DFT results

Ir7Ge2Si2 (space group P3m1, No. 156), at the lattice parameters of Ni7Ge2Si2 / LAK / average DOS within approximately ±0.4 eV of the Fermi level: 0.375 states/eV per atom
HfMnRhFe (space group P4_222, No. 93) / mBEEF / average DOS within approximately ±0.4 eV of the Fermi level: 0.693 states/eV per atom / spin polarization ratio near the Fermi energy: 36.92 % / maximum local spin moment: 3.729 Bohr magnetons
Mg3PdAu5Zn3 (space group Imm2, No. 44), +0.5% uniaxial strain parallel to [100] / DFT (r2SCAN) / average DOS within approximately ±0.4 eV of the Fermi level: 0.248 states/eV per atom / energy relative to the unstrained structure: 0.187 meV atom⁻¹ / σ (uniaxial, tension positive): 0.360 GPa
USn3 (space group P4/mmm, No. 123) / DFT-PBEsol / average DOS within approximately ±0.4 eV of the Fermi level: 1.616 states/eV per atom / maximum local spin moment: 1.850 Bohr magnetons
Fe2NiZnC (space group P4/mmm, No. 123), ↑↑↓ / DFT-PBEsol / average DOS within approximately ±0.4 eV of the Fermi level: 0.838 states/eV per atom / spin polarization ratio near the Fermi energy: -16.83 % / maximum local spin moment: 1.560 Bohr magnetons / ΔE vs. the FM-start solution: 11.55 meV per Fe atom
VNi2Si3 (space group Ibam) / hybrid DFT (HSE06) / average DOS within approximately ±0.4 eV of the Fermi level: 0.292 states/eV per atom
La4Zn4Al3In (space group Pm, No. 6), -2.25% uniaxial strain parallel to [100] / DFT-PBEsol / average DOS within approximately ±0.4 eV of the Fermi level: 0.627 states/eV per atom / energy relative to the unstrained structure: 2.920 meV atom⁻¹ / σ (uniaxial, tension positive): -1.811 GPa
Al9Ga3N2 (space group P-3m1, No. 164) / DFT (r2SCAN) / average DOS within approximately ±0.4 eV of the Fermi level: 0.313 states/eV per atom
LaMn2Ge2N (space group Cmmm, No. 65) / r2SCAN-L / average DOS within approximately ±0.4 eV of the Fermi level: 0.549 states/eV per atom / maximum local spin moment: 2.589 Bohr magnetons
ZrTaNbWS8 (space group Cm, No. 8) / MS0 / average DOS within approximately ±0.4 eV of the Fermi level: 0.478 states/eV per atom
CuGeP2 (space group Fdd2, No. 43) / DFT (r2SCAN) / average DOS within approximately ±0.4 eV of the Fermi level: 0.438 states/eV per atom
MnFe8Ni3 (space group Pmmm, No. 47), external pressure of 2.5 GPa / DFT-PBEsol / average DOS within approximately ±0.4 eV of the Fermi level: 1.123 states/eV per atom / spin polarization ratio near the Fermi energy: -29.80 % / maximum local spin moment: 2.875 Bohr magnetons
HfSn3S4Se2Te2 (space group Cm, No. 8), (001)-plane biaxial strain: -0.8% / r2SCAN+D3(BJ) / average DOS within approximately ±0.4 eV of the Fermi level: 0.193 states/eV per atom / energy relative to the unstrained structure: 0.710 meV atom⁻¹ / mean in-plane stress σ_∥ (positive = tensile): -0.466 GPa
Ni3O8 (space group R-3, No. 148) / HLE17 / average DOS within approximately ±0.4 eV of the Fermi level: 0.326 states/eV per atom / spin polarization ratio near the Fermi energy: 92.26 % / maximum local spin moment: 1.281 Bohr magnetons
Zr3Ru3Si2Ge (space group P-62c, No. 190) / HSE03 / average DOS within approximately ±0.4 eV of the Fermi level: 0.381 states/eV per atom
Nb3GeO6 (space group P6322), +1.6% biaxial strain in the (0001) plane / optPBE-vdW / average DOS within approximately ±0.4 eV of the Fermi level: 0.459 states/eV per atom / energy relative to the unstrained structure: 8.264 meV atom⁻¹ / mean in-plane stress σ_∥ (positive = tensile): 6.312 GPa
Mo2HfPtSe8 (space group P2/m, No. 10), external pressure of 2 GPa / GFN1-xTB (tight binding) (remark: doubtful: it relaxed to a cell whose proportions differ from the given one's by over 8%) / average DOS within approximately ±0.4 eV of the Fermi level: 0.768 states/eV per atom
Ta3Pb (space group I-42m, No. 121), (110)-plane biaxial strain: -3% / DFT (r2SCAN) / average DOS within approximately ±0.4 eV of the Fermi level: 0.655 states/eV per atom / energy relative to the unstrained structure: 31.86 meV atom⁻¹ / mean in-plane stress σ_∥ (positive = tensile): -4.340 GPa
Ga (space group R-3m, No. 166), (0001)-plane biaxial strain: -0.75% / hybrid DFT (HSE06) / average DOS within approximately ±0.4 eV of the Fermi level: 0.158 states/eV per atom
Re3Pt12Cu (space group P4/mmm, No. 123) / r2SCAN+rVV10 / average DOS within approximately ±0.4 eV of the Fermi level: 1.103 states/eV per atom
Nb5Si3 (space group I4/mcm, No. 140), +3% [100] uniaxial strain, lateral dimensions fixed / hybrid DFT (HSE06) / average DOS within approximately ±0.4 eV of the Fermi level: 0.339 states/eV per atom / energy relative to the unstrained structure: 17.52 meV atom⁻¹ / σ (uniaxial, tension positive): 11.34 GPa
Na3SbCo2O6 (space group C2/m, No. 12), ↑↑↓ / AM05 / average DOS within approximately ±0.4 eV of the Fermi level: 0.457 states/eV per atom / spin polarization ratio near the Fermi energy: -32.65 % / maximum local spin moment: 2.494 Bohr magnetons / ΔE with respect to the parallel-spin start: -0.435 meV per Co atom; vs experiment: Na3SbCo2O6 (C2/m): ordered moment = 1.79 μB (for Co, 1.5 K, neutron powder diffraction)
Ru3GaGe2 (space group P6/mmm, No. 191), ordered, space group P6/mmm, 60% unlike pairs / HSEsol / average DOS within approximately ±0.4 eV of the Fermi level: 0.585 states/eV per atom
Mn3Co4Ga (space group P4/mmm) / v2-sregTM / average DOS within approximately ±0.4 eV of the Fermi level: 0.621 states/eV per atom / spin polarization ratio near the Fermi energy: 74.11 % / maximum local spin moment: 2.877 Bohr magnetons
Nb8AlCo3Mo4 (space group Pm-3m, No. 221) / DFT (LDA) / average DOS within approximately ±0.4 eV of the Fermi level: 0.872 states/eV per atom / spin polarization ratio near the Fermi energy: 6.44 % / maximum local spin moment: 0.648 Bohr magnetons
TaWMo2Se8 (space group P-6m2), +1.5% biaxial strain in the (0001) plane / DFT (r2SCAN) / average DOS within approximately ±0.4 eV of the Fermi level: 0.196 states/eV per atom
BaHg2 (space group Imma, No. 74) / DFT-PBEsol / average DOS within approximately ±0.4 eV of the Fermi level: 0.691 states/eV per atom / G_VRH: 10.87 GPa / VRH-averaged elastic modulus E: 29.59 GPa / Voigt-Reuss-Hill Poisson ratio ν_VRH: 0.361 / isotropic aggregate V_P: 2.231 km s⁻¹ / S-wave velocity of the polycrystalline material: 1.040 km s⁻¹
TaW3S7Te (space group P3m1, No. 156) / DFT (r2SCAN) / average DOS within approximately ±0.4 eV of the Fermi level: 0.202 states/eV per atom
IrCo3Ni (space group Imm2, No. 44), (010)-plane biaxial strain: -1% / DFT-PBEsol / average DOS within approximately ±0.4 eV of the Fermi level: 1.319 states/eV per atom / maximum local spin moment: 1.608 Bohr magnetons / energy relative to the unstrained structure: 2.805 meV atom⁻¹ / mean in-plane stress σ_∥ (positive = tensile): -3.978 GPa
TiSn2NbTe8 (space group P3m1) / rVV10 / average DOS within approximately ±0.4 eV of the Fermi level: 0.697 states/eV per atom / G_VRH: 12.59 GPa / VRH-averaged elastic modulus E: 33.54 GPa / C11: 64.89 GPa / C12: 25.24 GPa / C13: 21.94 GPa
Ba3NiRu2Ir3As6 (space group F222, No. 22), (100)-plane biaxial strain: -1.2% / DFT-PBEsol / average DOS within approximately ±0.4 eV of the Fermi level: 0.569 states/eV per atom / energy relative to the unstrained structure: 3.231 meV atom⁻¹ / mean in-plane stress σ_∥ (positive = tensile): -2.168 GPa
IrNiCu9Al (space group P3m1, No. 156) / DFT-PBEsol / average DOS within approximately ±0.4 eV of the Fermi level: 0.522 states/eV per atom